[HISS] NaCl-type ZnS (remark: without LO-TO splitting): ω_max(Γ) = 42 cm⁻¹; vs expt.: ZnS (F-43m): highest zone-centre phonon = 277.5 cm⁻¹ (16 K, Raman scattering)
[MS1] AgZnSn (space group P6₃mc): density of states within about 0.2 eV of the Fermi energy = 0.477 states/eV per atom
[r2SCAN] CoO (space group Cmc2₁) (remark: doubtful: it relaxed to a cell whose proportions differ from the given one's by over 8%): cell volume per atom = 12 Å^3/atom; vs expt.: CoO (Fm-3m): volume = 9.71 Å³/atom (diffraction)
[PBEsol] Co₃PdGeSi₃ (space group R3): cell volume per atom = 12 Å^3/atom
[TASK] BeZn3Te4 (space group R3m), +6.75% shear strain between [1-100] and [0001]: calculated energy gap = 2.5 eV
[r2SCAN] CaSb2O6 (space group C2/m): direction-averaged optical dielectric constant = 3.472, orientationally averaged refractive index in the long-wavelength limit = 1.863
[HSEsol] Cd₃HgS₂Te₂ (space group P3m1), +2% uniaxial strain along [0001]: calculated energy gap = 0.4 eV
[PBEsol] Al₂B₃N₅ (space group R3m), at 10 GPa (remark: without LO-TO splitting): ω_max(Γ) = 1241 cm⁻¹
[PBEsol] GaAl₃N₄ (space group C2/m), -1.5% biaxial strain in the (001) plane: strain energy per atom = 7.181 meV per atom, mean in-plane stress σ_∥ (positive = tensile) = -8.841 GPa
[r2SCAN] Si2Sb2TeSe5 (space group P1) (remark: doubtful: it includes the strain energy of another functional's geometry): enthalpy of formation = -0.3 eV atom⁻¹
[LDA] Ti2WSi2 (space group P4/mbm): cell volume per atom = 14 Å^3/atom
[PET-OMat-S (machine-learned potential)] LuScAsTe (space group R3m): Voigt–Reuss–Hill shear modulus = 41.46 GPa, E_Hill = 104.1 GPa, C11 = 115.1 GPa, C12 = 39.51 GPa, C13 = 51.26 GPa, C33 = 128.8 GPa
[HSE06] Nb₂Ni₄Al₃Ge₃ (space group I4/mmm), at 5 GPa: calculated energy gap = 0.0 eV
[PBEsol] CsAlSeS (space group Ama2), +0.5% uniaxial strain along [001]: cell volume per atom = 35 Å^3/atom
[PBEsol] Nb₆IrPt (space group Pm3̄): cell volume per atom = 17 Å^3/atom
[HSEsol] BaMgAuAg (space group R3m): calculated energy gap = 0.0 eV
[PBEsol] ceria (CeO₂), -3% biaxial strain in the (110) plane: calculated lowest direct band-gap energy E_dir = 2.128 eV; vs expt.: unstrained CeO2 (cubic fluorite, Fm-3m): smallest direct gap = 3.27 eV (powder, UV-vis absorption)
[PBEsol] Sn3C5 (space group P-43m): enthalpy of formation = 1.1 eV atom⁻¹
[r2SCAN] ZrVB₄ (space group P6/mmm): ρ_0 × λ (∥ c) = 11.99 10⁻¹⁶ Ω m²
[HSE06] Sc₂Mn₂CoNi₃ (space group Fmmm): net spin moment = 1.3 Bohr magnetons per atom
[LDA] CaMn₂As₂ (space group P3̄m1) (remark: not the ground state): cell volume per atom = 18 Å^3/atom
[mBEEF] BeCu₂GeTe₄ (space group I4̄2m), on the lattice of BeCu2SiTe4: density of states within about 0.2 eV of the Fermi energy = 0.097 states/eV per atom
[PBEsol] HfZr₂MoN₄ (space group Pmmm): enthalpy of formation = -1.5 eV atom⁻¹
[PBEsol+SOC] FeNi₂Te₄ (space group C2/m), +3% biaxial strain in the (001) plane: density of states within about 0.2 eV of the Fermi energy = 0.874 states/eV per atom